Simulation summary

Formula  Space group  Case  Functional  Remark  Result  measured
MgZnO2  Cm  Cm order with 50% unlike pairs  TPSS  doubtful: it includes the strain energy of another functional's geometry  E_f -2.07 eV/atom  -
CrAlO2Cl2  No. 25  -  LDA+U  doubtful  CBM effective mass 1.27 m0  -
NbCrCN  No. 156  (11-20)-plane biaxial strain: +1%  r²SCAN  -  electronic density of states near the Fermi level (within about 0.2 eV) 0.176 states/eV per atom; strain energy 4.027 meV/atom; average of the two in-plane principal stresses (tension taken as positive) 6.778 GPa  -
magnesium zirconate (MgZrO3)  No. 161  -  r²SCAN  -  average volume per atom 11.5 Å3/atom  -
Ir3Pt  No. 65  -  GGA-PBE  -  electronic density of states near the Fermi level (within about 0.2 eV) 1.260 states/eV per atom  -
Sc5Al2As7  No. 12  -  r²SCAN  -  calculated E_gap 0.00 eV  -
ordered W0.5Mo0.5Se2  -  ultrathin sheet, uniaxial strain ε_xx = +1.6%, x ∥ shortest lattice vector  HSE06@PBE  -  calculated E_gap 2.03 eV  -
KSc2AgO4  No. 12  under uniaxial strain of +3% in the [100] direction, other dimensions fixed  GGA-PBEsol  -  average nearest-neighbor distance 2.145 Å; shortest Ag nearest-neighbour distance 2.251 Å; distance from Ag to its farthest first-shell neighbor 2.251 Å  -
Zr3CN2  No. 164  under uniaxial strain of +0.75% in the [1-100] direction  GGA-PBEsol  -  average transverse strain -0.180 %  -
PbSi5N8  No. 6  -  GFN1-xTB (tight binding)  -  Hill-averaged shear modulus G_H 62.60 GPa; Hill-averaged Young's modulus 164.2 GPa; polycrystalline Poisson's ratio ν (Hill average) 0.311; polycrystalline P-wave velocity 7.191 km/s; speed of sound (shear waves, polycrystal) 3.765 km/s  -
zinc (Zn)  No. 166  -  GGA-PBE  doubtful: the cell is unstable against strain in DFT  elastic tensor component C11 109.7 GPa; elastic tensor component C12 60.18 GPa; elastic tensor component C13 46.19 GPa; elastic tensor component C33 57.28 GPa; elastic tensor component C44 -11.31 GPa  -
MgCoTe4  No. 14  -  GGA-PBEsol  -  E_f -0.33 eV/atom  -
ZrSSe  P3m1  -  WC  -  calculated E_gap 0.43 eV  ZrSSe (alloy, P-3m1): band gap = 1.32 eV (optical absorption)
MnHgS2  P3m1  -  MACE-MPA-0 (machine-learned potential)  not the ground state  min. optical phonon freq. at Γ (imag. as negative) 43.79 cm-1  -
ordered Hf0.5Ti0.5Ge0.5Si1.5  No. 5  -  PET-OMat-S (machine-learned potential)  -  average volume per atom 15.7 Å3/atom  -
Ga5AlN6  No. 156  (0001)-plane biaxial strain: +1.6%  GGA-PBEsol  -  a 3.220 Å; unit-cell parameter c 15.34 Å; D_calc 5.538 g/cm³; average nearest-neighbor distance 1.947 Å; shortest N nearest-neighbour distance 1.899 Å; distance from N to its farthest first-shell neighbor 1.962 Å  -
Mg4As2O9  No. 147  P-3 configuration, 67% heteroatomic pairs  MACE-MPA-0 (machine-learned potential)  -  Hill-averaged shear modulus G_H 50.63 GPa; Hill-averaged Young's modulus 135.6 GPa; energy relative to the P-3c1 ordering with 50% unlike pairs 79.61 meV/atom  -
HfNb5CN5  P4mm  -  AM05  -  electronic density of states near the Fermi level (within about 0.4 eV) 0.439 states/eV per atom  -
6H-SiC  P63mc  +1.5% biaxial strain in the (0001) plane  PBEsol+D3(BJ)  -  m_h* (harmonic average over directions) 0.515 m0  unstrained SiC (6H, P63mc): hole mass = 1 m_e (single overall value)
boron nitride (BN)  No. 42  under uniaxial strain of -3% in the [010] direction, other dimensions fixed  rev-vdW-DF2  -  CBM effective mass 0.46 m0  -
CoPtCu  No. 156  (0001)-plane biaxial strain: +1.6%  LAK  -  electronic density of states near the Fermi level (within about 0.2 eV) 0.669 states/eV per atom; average v_F 4.529 10⁵ m/s; spin polarization near the Fermi level -53.15 %; largest local magnetic moment (spin contribution) 2.169 Bohr magnetons  -
1T-hafnium diselenide  No. 164  under an applied pressure of 1 GPa  LDA  -  calculated minimum vertical band gap 1.241 eV  HfSe2 (1T, P-3m1) at ambient pressure: smallest direct gap = 2.02 eV (reflectivity)
rock-salt PbTe  Fm-3m  -  GGA-PBE  -  average volume per atom 35.3 Å3/atom  volume = 33.36 Å³/atom (120 K, diffraction)
MoTe4Br  No. 2  under an applied pressure of 2 GPa  GGA-PBE  -  CBM effective mass 0.37 m0  -